First-principles data

Q: What does DFT-PBE give for scheelite NbYO<sub>4</sub>?
A: The volume is 13 Å³/atom.
In experiments on NbYO4 (C2/c), the volume is 12.22 Å³/atom (diffraction).

Q: What does DFT-r2SCAN give for TlGaTe2 in I4/mcm?
A: The volume is 32 Å³/atom.
Experiment gives TlGaTe2 (I4/mcm) a volume of 30.48 Å³/atom (diffraction).